First-principles data

With r2SCAN, we obtain for Bi3Zr5 [P63/mcm, hexagonal] a largest atomic moment of 0.24 μB, a magnetisation of 0.08 T, a size of the spin polarisation at Fermi level of 16 % and a lead of parallel spins over the best other order of 14 meV per magnetic atom.

With r2SCAN, we obtain for manganese thiochromite (MnCr2S4) [Pm, monoclinic] an energy of formation of -1.05 eV per atom.

Calculations on BaPbBr4 [P2/c] with r2SCAN+rVV10 yield a net moment of 0.00 μB per atom.

Calculations on Rh2SrB2 [Fddd, orthorhombic] with r2SCAN yield a volume of 15.1 Å³ per atom. In the lab, it shows a volume of 15.02 Å³/atom (diffraction).